First-principles data

When BaHgO2 (P6322) is measured, the volume is 20.59 Å³/atom (diffraction). According to r2SCAN+rVV10, BaHgO2 (R-3m) has a mean atomic volume of 23 Å^3/atom.
At the r2SCAN+U level, Lu2Mo4O15 (P-1) shows a formation energy of -2.5 eV/atom.
At the HSE06 level, Cu4Te3S (Pmn21) shows a mean atomic volume of 23 Å^3/atom.
At the r2SCAN level, NaZnP (P4/nmm) shows a ρ of 3.55 g/cc, an energy relative to competing phases of 21 meV per atom and a cohesive energy of 2.51 eV/atom.